First-principles data

[SevenNet-l3i5 (machine-learned potential)] PtNiAl2 (Pmn2_1): ΔE_f = -0.83 eV atom⁻¹
[HSE06@PBE] cesium iodide (Fm-3m), (110) surface plane, 8.1 Å film: calculated band gap = 4.20 eV; vs lab value: bulk CsI (CsCl type, Pm-3m): band gap = 6.1 eV (mostly low-temperature values)
[PBEsol] LiC6 (P6/mmm), (10-10) surface plane, 3.7 Å film: surface energy σ = 3.89 J m⁻²
[PBE] In3P2Sb (P3m1), Te incorporated on the Sb sublattice (TeSb), 1 in 4: lattice parameter a = 4.387 angstrom, lattice constant c = 10.80 angstrom, average bond length at the dopant site (4 nearest neighbors) = 2.920 angstrom, relative variation of the volume per atom = 1.290 %
[PBEsol] CuAl2SiN4 (P-6m2), neutral Al-on-Si antisite (AlSi), 32-atom cell, from the pure elements: formation energy = -0.07 eV
[r²SCAN] huanzalaite (magnesium tungstate), (010) surface plane, 17.3 Å film: surface energy σ = 0.66 J m⁻²
[PBEsol] InGaAlAs3 (Pm): lattice parameter a = 7.114 angstrom, unit-cell parameter b = 4.109 angstrom, lattice constant c = 10.05 angstrom
[PBE] ZrGa2 (Cmmm), (010) surface plane, 13.0 Å film: average distance from each atom to its closest neighbor = 2.806 angstrom, slab thickness between the outermost nuclei = 10.99 angstrom, minimum atomic pair distance r_min = 2.761 angstrom
[PBE+D3] CdInAlO4 (R3m), (11-20) surface plane, 6.7 Å film: calculated lowest direct band-gap energy E_dir = 1.279 eV
[PBE] Sn9Pb3O16 (C222): effective mass of electrons = 0.26 m₀
[PBEsol] Ti2SiGe (P2/m), under +1.5% of biaxial strain in the (001) plane (on the ordered crystal's own axes): lattice parameter a = 2.866 angstrom, unit-cell parameter b = 3.828 angstrom, lattice constant c = 5.595 angstrom
[PBE+D3(BJ)] W2MoReS8 (Pmm2), neutral missing W atom (VW) (site 1 of 2), 24-atom cell: average displacement of first-nearest-neighbor atoms away from the defect site = -0.023 angstrom, maximum host-atom displacement = 0.089 angstrom
[PBE+U] CdCl2-type cobalt(II) chloride, sheet, 2 layers: valence band maximum below the vacuum level = 7.38 eV
[HSE06@PBE] orthorhombic lead(II) chloride, (100) surface plane, 11.3 Å film: electron affinity = 2.64 eV
[PBEsol+D3(BJ)] SnGeSi2O8 (Pm): ΔE_f = -2.16 eV atom⁻¹
[HSE06@PBE] perovskite BaZrS3 (Pnma), (100) surface, 3.5 Å film: calculated band gap = 1.95 eV; vs lab value: bulk BaZrS3 (Pnma): band gap = 1.92 eV (single crystal, 295 K, band-to-band photoluminescence)
[PBEsol] alpha′-Ag3In (Pm-3m), Cd incorporated on the In sublattice (CdIn), 1 in 8: lattice parameter a = 4.136 angstrom, average bond length at the dopant site (12 nearest neighbors) = 2.919 angstrom, relative variation of the volume per atom = -0.139 %
[vdW-DF-cx] KMgSb (P4/nmm), (100) surface, 14.5 Å film: valence band maximum below the vacuum level = 3.35 eV
[PBE] MoPAs (Cmc2_1), (110) surface plane, 12.4 Å film: vacuum work function = 4.92 eV
[PBE+D3(BJ)] Pt3S2Se4 (P-3m1), neutral H interstitial, 36-atom cell, from the pure elements: formation energy = 0.61 eV
[PET-OMat-S (machine-learned potential)] B1 zirconium nitride: longitudinal acoustic velocity (polycrystalline average) = 7.554 km s⁻¹, transverse wave speed c_T in a polycrystalline solid = 4.234 km s⁻¹, Debye characteristic temperature from elastic data = 610.5 K; vs lab value: Debye temperature = 515 K (calorimetric)
[r²SCAN] CoTiF6 (Fm-3m), neutral missing F atom (VF), 32-atom cell (remark: not the ground state): average displacement of first-nearest-neighbor atoms away from the defect site = 0.047 angstrom, maximum host-atom displacement = 0.219 angstrom
[PBE] HfZrN2 (C2/m), O substituting for N (next to 2 Hf and 4 Zr), 12.5% O: density of states within about 0.4 eV of the Fermi energy = 0.316 states/eV per atom
[LDA] PtSSe (P2_1/m), sheet, 1 layer (remark: doubtful: it includes the strain energy of another functional's geometry): ΔE_f = -0.39 eV atom⁻¹
[SevenNet-l3i5 (machine-learned potential)] Rb2Cd8As3P3 (P2/m): transverse wave speed c_T in a polycrystalline solid = 1.636 km s⁻¹, Debye characteristic temperature from elastic data = 180.2 K
[PBE0@PBE] BiSbTe3 (C2/m), sheet, 2 layers: valence band maximum below the vacuum level = 5.15 eV
[r²SCAN] SnGeSb2Te5 (Cm), Br incorporated on the Te sublattice (BrTe) (site 2 of 5), 1 in 20: substitutional energy = -0.84 eV
[MACE-MPA-0 (machine-learned potential)] ZrSn2GeO8 (I-4): volume per atom = 11.3 Å3/atom
[r²SCAN] Ge (Ia-3), (110) surface, 9.8 Å film, hydrogen-capped: surface energy γ relative to the bulk crystal and gas-phase H2 = 0.338 J m⁻²
[LDA] TaW2MoSe8 (P3m1), Bi incorporated on the W sublattice (BiW) (site 2 of 2), 12.5% Bi: density of states within about 0.4 eV of the Fermi energy = 0.319 states/eV per atom
[PBEsol] LiOs2AgO6 (R32), B incorporated on the O sublattice (BO) (next to 1 Li and 2 Os), 1 in 24: lattice parameter a = 5.298 angstrom, lattice constant c = 13.25 angstrom, average bond length at the dopant site (3 nearest neighbors) = 2.066 angstrom, relative variation of the volume per atom = 1.311 %
[PET-OMat-S (machine-learned potential)] CoNiAl2 (P4/mmm): volume per atom = 11.8 Å3/atom